DFT results

With PBE, we obtain for an O$_\text{i}^{0}$ center in Ga$_{2}$NP (space group P3m1) (biaxially strained by -4.5% in the (0001) plane, cell of 36 atoms) a largest atomic shift in the host crystal of 0.567 Å.
Calculations on an isolated sheet of WS$_{2}$ (tungsten(IV) sulfide) with HSE06 yield an E$_{vac}$ − E$_{CBM}$ of 3.76 eV.
With PBE, we obtain for a C$_\text{i}^{0}$ center in ZrTi$_{3}$Mo$_{4}$Si$_{8}$ (space group C2) (32-atom supercell, referenced to the pure elements) (remark: doubtful: it includes the strain energy of another functional's geometry) an E$_{form}$ of 1.19 eV.
With LDA+SOC, we obtain for an isolated sheet of In$_{2}$TeSe (space group P6$_{3}$mc) (1-layer slab) an orientationally averaged effective hole mass (harmonic average) of 0.168 m_e.
With GW (G0W0 from PBEsol), we obtain for antifluorite sodium monoxide a calculated band gap of 3.69 eV.
Calculations on ZrBeSi (space group P6$_{3}$/mmc) with PBE yield an enthalpy of formation of -0.76 eV per atom.
Calculations on GaAl$_{5}$SbAs$_{5}$ (space group Pm) with PBEsol yield an orientationally averaged effective hole mass (harmonic average) of 0.222 m_e and a mixing energy relative to GaAl$_{5}$Sb$_{6}$ and GaAl$_{5}$As$_{6}$ in the Pm structure of 17.14 meV per atom.
With PBE+D3(BJ), we obtain for As substituting for S (next to 3 W) in TaWS2Se2 (space group P3m1) (1 in 8) an average DOS within approximately ±0.4 eV of the Fermi level of 0.463 states/eV per atom.
With HSE06@PBE, we obtain for the (001) surface of alpha-magnesium dihydride (space group P4$_{2}$/mnm) (9.0 Å thick film) a calculated band gap of 4.50 eV.
With SevenNet-l3i5 (machine-learned potential), we obtain for a Ti$_\text{Sc}$ center in YScInN$_{3}$ (space group I4mm) (sublattice concentration 1/5) a ΔE$_{sub}$ of 0.85 eV.
Calculations on the (10$\bar{1}$0) surface of LiZrTa (space group P6$_{3}$/mmc) (16.5 Å thick film) with r²SCAN+D3(BJ) yield a vacuum work function of 3.40 eV.
With r2SCAN, we obtain for Ta$_{3}$W$_{2}$C$_{5}$ (space group Immm) a V/N of 10.8 A^3/atom.
Calculations on Ti$_{4}$CN (space group I$\bar{4}$m2) with MACE-MPA-0 (machine-learned potential) yield an enthalpy of formation of -0.99 eV per atom.
With LDA, we obtain for the (010) surface of Cd2HgSeTe2 (space group Imm2) (6.9 Å film) an ionization potential of 5.37 eV.
Calculations on PrFe2GaSb (space group I4mm) with LDA (remark: doubtful) yield a V/N of 17.6 A^3/atom.
Experiment gives bulk Y2O2S (P-3m1) a band gap of 4.7 eV. Calculations on the (11$\bar{2}$0) surface of hexagonal diyttrium dioxide sulfide (space group P$\bar{3}$m1) (7.6 Å thick film) with HSE06@PBE yield a calculated band gap of 3.73 eV.
With PBE, we obtain for the (100) surface of Ca$_{4}$AsSbO (space group I4mm) (11.4 Å thick film) a vacuum work function of 3.07 eV.
In the lab, Al2O3 (C2/m) shows a band gap of 7.4 eV (θ). With HSEsol, we obtain for theta-aluminum(III) oxide a calculated band gap of 6.39 eV.
With WC, we obtain for the (11$\bar{2}$0) surface of In$_{2}$GaP$_{2}$Sb (space group P3m1) (8.5 Å thick film) an ionization potential of 4.89 eV.
With r²SCAN+rVV10, we obtain for a Mo$_\text{Zr}$ center (site 2 of 2) in HfZr$_{2}$TiN$_{4}$ (space group P2/m) (sublattice concentration 1/8) an average DOS within approximately ±0.4 eV of the Fermi level of 0.344 states/eV per atom.
With PBE, we obtain for BiSb5As6 (space group Cm) a volumetric mass density of 6.399 g/cc, an average nearest-neighbor distance of 2.682 Å, a unit-cell parameter a of 7.872 Å, a b-axis lattice constant of 12.39 Å, a length of lattice vector c of 7.118 Å and a ∠(a, c) of the conventional cell of 108.7 degrees.
With PBE, we obtain for the (100) surface of alpha-molybdenum digermanide (9.5 Å thick film) (remark: doubtful: it includes the strain energy of another functional's geometry) a γ$_{surf}$ of 1.74 J/m^2.
Calculations on a neutral P interstitial in In4GaP3As2 (space group Cm) (30-atom cell) with PBEsol yield a largest atomic shift in the host crystal of 0.927 Å.
Calculations on the (110) surface of PbGe (space group F$\bar{4}$3m) (4.6 Å thick film) with PBE yield a γ$_{surf}$ of 0.40 J/m^2.
Calculations on an isolated sheet of Hf$_{2}$ZrS$_{2}$Se$_{4}$ (space group Cm) (1-layer slab) with rev-vdW-DF2 yield an E$_{vac}$ − E$_{CBM}$ of 5.31 eV.
Calculations on Ba$_{4}$HfZrPb$_{2}$O$_{12}$ (space group I4/mmm) with WC yield an electron effective mass of 0.18 m_e.
In the lab, undoped La4Ti3O12 (R-3) shows a band gap of 3.95 eV (powder, diffuse reflectance onset). Calculations on a neutral H interstitial in La4Ti3O12 (space group R-3) (38-atom cell) with r2SCAN (remark: doubtful: the moment doesn't fit the electron count, so bands are partly filled on this k-mesh) yield a calculated max. energy gap near E$_{F}$ of 3.309 eV and a calculated energy separation between the highest filled and lowest empty states of 0.000 eV.
With PET-OMAD-S (machine-learned potential), we obtain for MgZnSe$_{2}$ (space group P3m1) an enthalpy of formation of -0.92 eV per atom.
With LDA, we obtain for a Ga$_\text{Sb}^{0}$ center (site 2 of 2) in Ga$_{3}$PSb$_{2}$ (space group P3m1) (24-atom host supercell) (remark: doubtful) an average DOS within approximately ±0.4 eV of the Fermi level of 0.183 states/eV per atom.
With HSE06@PBE, we obtain for a neutral Sb-on-Al antisite in InAl2AsSb2 (space group I-4m2) (30-atom cell) a calculated max. energy gap near E$_{F}$ of 0.776 eV and a calculated energy separation between the highest filled and lowest empty states of 0.776 eV.
Calculations on Ga$_{2}$AlInO$_{6}$ (space group Cm) with PBE+D3 (remark: doubtful: it includes the strain energy of another functional's geometry) yield an enthalpy of formation of -2.09 eV per atom.
Calculations on an Al$_\text{Sb}^{0}$ center (next to 4 Ga) in Ga$_{2}$Al$_{3}$As$_{3}$Sb$_{2}$ (space group P1) (30-atom supercell, referenced to the pure elements) with PET-OMat-S (machine-learned potential) yield an E$_{form}$ of 1.24 eV.